Formula & Symmetry & lab value & Functional & Average volume per atom [A^3/atom] \\
\hline
AlMn$_{3}$Te$_{6}$ & #6 & - & r2SCAN+rVV10 & 28.2 \\
GaPd$_{4}$Ba$_{4}$ & #86 & - & r2SCAN meta-GGA & 29.7 \\
KBrF$_{6}$ (potassium hexafluorobromate) & #166 & - & r2SCAN meta-GGA & 15.1 \\
PdHgRb$_{2}$Br$_{6}$ & #139 & - & r2SCAN+rVV10 & 32.3 \\
Ce$_{2}$SrRaO$_{6}$ & #11 & - & r2SCAN meta-GGA & 16.9 \\
In$_{5}$PtY$_{3}$ & #189 & - & r2SCAN meta-GGA & 24.0 \\
K$_{3}$ErS$_{3}$O$_{12}$ & #7 & volume = 15.02 Å³/atom (diffraction) & r2SCAN meta-GGA & 14.9 \\
IrNi$_{3}$ & #166 & - & r2SCAN meta-GGA & 11.8 \\
weberite CrMnNa$_{2}$F$_{7}$ & - & volume = 13.13 Å³/atom (diffraction) & r2SCAN+U & 13.0 \\
MnRh2Pt & I-4m2 & - & r2SCAN meta-GGA & 14.2 \\
Zr15VO32 & P1 & - & r2SCAN+U & 11.7 \\
NiTl$_{2}$O$_{4}$ & #46 & - & r2SCAN+U & 13.9 \\